When Ta₅MoC₆ [P3̄m1, trigonal] is calculated with PET-MAD-S 1.6 (machine-learned potential) (remark: without LO-TO splitting), the ω_max(Γ) is 630 1/cm. We ran PBE on LuSe [Fm3̄m, cubic] (same cell size and shape as LuS) (remark: without LO-TO splitting) and found that its ω_max(Γ) is 234 1/cm. When In2PAs [P3m1] (+1% biaxial strain in the (0001) plane) is calculated with GFN1-xTB (tight binding) (remark: without LO-TO splitting), the ω_max(Γ) is 342 1/cm. When W₂SSeTe₂ [P3m1, trigonal] (under biaxial strain of +3% in the (0001) plane) is calculated with r²SCAN+D3(BJ) (remark: without LO-TO splitting), the ω_max(Γ) is 381 1/cm. When hexagonal diamond Si [P6₃/mmc, hexagonal] is calculated with PBEsol (remark: without LO-TO splitting), the ω_max(Γ) is 504 1/cm. Experiment gives Si (P63/mmc) a highest zone-centre phonon of 516 cm⁻¹ (4-layer polytype, powder, Raman at room temperature). We ran MACE-MPA-0 (machine-learned potential) on Nb₂TaRe [P2/m, monoclinic] (remark: without LO-TO splitting) and found that its ω_max(Γ) is 248 1/cm. When LaYAl₂O₆ [Imm2, orthorhombic] is calculated with MACE-MPA-0 (machine-learned potential) (remark: without LO-TO splitting), the ω_max(Γ) is 725 1/cm. When a freestanding sheet of InSe (biaxial strain ε∥ = +3%) is calculated with PET-OMat-S (machine-learned potential) (remark: without LO-TO splitting), the ω_max(Γ) is 203 1/cm. When ordered Mg₀.₅Hg₀.₅O [P3m1, trigonal] is calculated with PBEsol (remark: without LO-TO splitting), the ω_max(Γ) is 566 1/cm. When PtAu [P6̄m2, hexagonal] (under biaxial strain of +0.75% in the (0001) plane) is calculated with PET-OMAD-S (machine-learned potential) (remark: without LO-TO splitting), the ω_max(Γ) is 168 1/cm. When ordered TiSi₀.₅Ge₀.₅ [P6̄m2, hexagonal] is calculated with optB88-vdW (remark: without LO-TO splitting), the ω_max(Γ) is 378 1/cm. When FePd [Pm3̄m, cubic] is calculated with PET-OMat-S (machine-learned potential) (remark: not the ground state; without LO-TO splitting), the ω_max(Γ) is 179 1/cm. When B2 AuZn [Pm3̄m, cubic] (under biaxial strain of +2% in the (001) plane, other dimensions fixed) is calculated with PBEsol (remark: without LO-TO splitting), the ω_max(Γ) is 128 1/cm. We ran PBE+D3(BJ) on CaZnAsI [P3m1, trigonal] (remark: without LO-TO splitting) and found that its ω_max(Γ) is 273 1/cm. When Na₂WF₄Cl₂ [P4/mmm, tetragonal] is calculated with PET-MAD-S 1.6 (machine-learned potential) (remark: doubtful: it relaxed to a cell whose proportions differ from the given one's by over 8%; without LO-TO splitting), the ω_max(Γ) is 648 1/cm. When HgB₂TiO₆ [R3̄, rhombohedral] is calculated with MACE-MPA-0 (machine-learned potential) (remark: without LO-TO splitting), the ω_max(Γ) is 1146 1/cm.